Formula  Space group  Case  experiment  Method  Volume per atom [Å³ per atom]
CdSb2S3Br2  P21/m, #11  -  -  r2SCAN+D4  27
TiMg3O2N2  Fmm2, #42  -  -  r2SCAN+rVV10  10
stannite-type ZnCu2SiTe4  -  -  -  r²SCAN  27
YHTe  P-6m2, #187  -  -  HSE06  19
TlSm2Ge2  P4/mbm, #127  -  -  r²SCAN  25
Ag2Cs2Cl  I4/mmm, #139  no spin  -  vdW-DF3-opt2  32
InYTe  P4/nmm, #129  -  -  r2SCAN+rVV10  28
Bi4Li2Na2K  P4/mmm, #123  -  -  r2SCAN+rVV10  27
stibioclaudetite (SbAsO3)  -  -  volume = 16.33 Å³/atom (diffraction)  HSE06+D3  16
CrTbSe3  Pnma, #62  -  -  r²SCAN  22
MoPo2Se2  P-6m2, #187  -  -  r2SCAN+rVV10  28
ZrCd  P4mm  -  -  r²SCAN  22
La2CaSbPo2  P-3m1, #164  -  -  r2SCAN+rVV10  35
GaAg2TlTe4  I-4, #82  -  -  r2SCAN+rVV10  32
ordered Cs0.5Rb0.25K0.25I  R-3m, #166  -  -  r2SCAN+rVV10  51
Al2SiO5  Pnnm, #58  -  volume = 10.69 Å³/atom (diffraction)  r²SCAN  11
In2RaO4  Fd-3m, #227  -  -  r²SCAN  17
SrNa2SbH  I4/mcm, #140  -  -  r2SCAN+rVV10  24
Os3O3Br4Cl2  Immm, #71  -  -  optB86b-vdW  20
Pd2As  P-62m  -  Pd2As (Cmc21): volume = 14.98 Å³/atom (diffraction)  r²SCAN  16
Ru3TcB6  P3m1, #156  -  -  r²SCAN  9
Al2OsLi  P4/mmm, #123  -  -  PBEsol  14
TcLiB4  Immm, #71  -  -  r²SCAN  8
Co3Ti3B2P  P-62m, #189  -  -  r²SCAN  11
HfLi4Te4  P2/m, #10  -  -  r²SCAN  27
Sr2SF2  P-3m1, #164  -  -  r²SCAN  21
IrBaN  P4/mmm, #123  -  -  PBE+D3  21
Sc2PbH2  P63/mmc  -  -  r²SCAN  15
As4S4  C2/c, #15  -  volume = 25.08 Å³/atom (diffraction)  r2SCAN+D4  25
kesterite ZnCu2GeTe4  -  -  -  r2SCAN+rVV10  27
RbBaCO3F  P-6m2, #187  -  -  r²SCAN  19
Cd2BaAs2  P63/mmc, #194  -  -  r2SCAN+rVV10  27